GeSiCSn (space group #25); DFT-PBE; mean atomic volume: 19 Å^3/atom
MoHfN₂ (space group #187); PET-OMat-S (machine-learned potential); second-order elastic constant C44: 117.9 GPa; Voigt-Reuss-Hill Poisson ratio ν_VRH: 0.310; polycrystalline longitudinal sound velocity: 6.214 km/s; transverse sound velocity vt of the polycrystalline aggregate: 3.260 km/s; Debye temperature (elastic): 491.8 K
MnSc₂GeTe₅ (space group #156); DFT (LDA); highest spin magnetic moment among all atomic sites: 3.982 Bohr magnetons
MgGeN₂ (space group #160); PW91; formation energy: -0.5 eV/atom
In₂Zr₄BO (space group #164), under an applied pressure of 8 GPa; DFT-PBE; Fermi-level density of states: 0.475 states/eV per atom
TlAgSe₂ (space group #141); vdW-DF-cx (remark: doubtful: it includes the strain energy of another functional's geometry); formation energy: -0.1 eV/atom
Cu3AsS4 (space group Pmn21), +1.6% biaxial strain in the (001) plane; DFT (LDA); mean atomic volume: 18 Å^3/atom [expt.: unstrained Cu3AsS4 (Pmn21): volume 18.27 Å³/atom (diffraction)]
Ni₃FeB₂ (space group #42), +3% uniaxial deformation along [010], cell otherwise fixed; DFT-PBEsol (remark: not the ground state); mean nearest-neighbour distance: 2.124 angstrom; shortest B–neighbor distance in the first coordination shell: 2.084 angstrom; d_max from B to its first coordination shell: 2.172 angstrom
TiV2NbO8 (space group Pmmm), -1.6% uniaxial strain along [100]; DFT-PBE; density of electronic states g(E) within roughly 0.4 eV on either side of the Fermi level: 0.479 states/eV per atom; spin polarisation of the electronic states near the Fermi level: 74.22 %; highest spin magnetic moment among all atomic sites: 1.241 Bohr magnetons; energy difference ΔE with respect to the unstrained lattice: 2.675 meV/atom; σ_uniaxial (tensile > 0): -4.668 GPa
GeS₂-II; B3LYP; computed Eg (direct): 3.986 eV
MnCuO₂ (space group #2), under an applied pressure of 10 GPa; DFT-PBEsol; mean atomic volume: 10 Å^3/atom [expt.: MnCuO2 (C2/m) at ambient pressure: volume 11.38 Å³/atom (diffraction)]
Zn₅C₂Te (space group #189), ε_biax = -3% in the (0001) plane, all other strains zero; DFT-PBE; lowest q = 0 optical phonon frequency ν_opt (minus sign if imaginary): 45.34 1/cm
MgZn2O3 (space group Cm), Cm order with 44% unlike pairs; rVV10; computed band gap: 1.5 eV [expt.: MgZn2O3 (alloy, P63mc): band gap 3.99 eV (film, optical transmission)]
GeSi5 (space group Imm2), +3% uniaxial strain along [001]; DFT-PBE; computed Eg (direct): 1.183 eV
InB2As3 (space group Fmm2); rev-vdW-DF2; formation energy: 0.5 eV/atom
Sb₂S₃ (space group #166); PBE+D3(BJ); incompressibility: 39 GPa [expt.: Sb2S3 (Pnma): bulk modulus 26.9 GPa]
NiFe₂ (space group #227); DFT-PBE; density of electronic states g(E) within roughly 0.2 eV on either side of the Fermi level: 0.858 states/eV per atom; spin polarisation of the electronic states near the Fermi level: -20.99 %; highest spin magnetic moment among all atomic sites: 2.108 Bohr magnetons
CoIr (space group #166), ε_biax = -0.8% in the (0001) plane; PET-OMat-S (machine-learned potential); energy difference ΔE with respect to the unstrained lattice: 2.704 meV/atom; mean in-plane stress σ∥ (positive = tensile): -4.238 GPa
VZr₆HfN₈ (space group #10); PET-OMat-S (machine-learned potential); mean atomic volume: 12 Å^3/atom
Ag5AsBr2 (space group R-3m), at 1 GPa; DFT-PBEsol; mean atomic volume: 22 Å^3/atom
Cr₄MoV₂Gd₂ (space group #14); PBE+U; magnetic moment: 1.1 μB per atom
Ni₂Ge (space group #194), ε_biax = -1% in the (0001) plane; DFT-PBE; lattice strain perpendicular to the (0001) planes: 0.752 %
Rh (space group #225); DFT-PBE; mean atomic volume: 14 Å^3/atom [expt.: volume 13.75 Å³/atom (diffraction)]
Ti₃NbO₈ (space group #21), ε_biax = +1% in the (001) plane; DFT-PBE; mean atomic volume: 12 Å^3/atom
MnZnSe2 (space group P3m1), -1.6% biaxial strain in the (11-20) plane; AM05; mean atomic volume: 24 Å^3/atom
SnZrS₄ (space group #12); SCAN (remark: doubtful: it includes the strain energy of another functional's geometry); formation energy: -1.1 eV/atom
MnCrY₂O₆ (space group #187), ε_biax = +2.4% in the (10-10) plane; DFT-PBE; density of electronic states g(E) within roughly 0.2 eV on either side of the Fermi level: 0.239 states/eV per atom; spin polarisation of the electronic states near the Fermi level: 100 %; highest spin magnetic moment among all atomic sites: 3.637 Bohr magnetons; energy difference ΔE with respect to the unstrained lattice: 9.778 meV/atom; mean in-plane stress σ∥ (positive = tensile): 5.151 GPa
Ni₂MgF₈ (space group #97); DFT-r2SCAN; magnetic moment: 0.2 μB per atom
GaCu₂ScO₄ (space group #149), ε_biax = -1.5% in the (0001) plane; PET-OMAD-S (machine-learned potential); mean atomic volume: 11 Å^3/atom
Al₂WTi (space group #156); DFT-PBE; mean atomic volume: 16 Å^3/atom
ordered MgS₀.₇₅Te₀.₂₅ (space group #8); DFT-PBEsol (remark: doubtful); harmonic mean of the directional hole effective masses: 0.602 m_e
SnAl₂SrO₆ (space group #123); DFT (LDA) (remark: doubtful: it includes the strain energy of another functional's geometry); formation energy: -2.6 eV/atom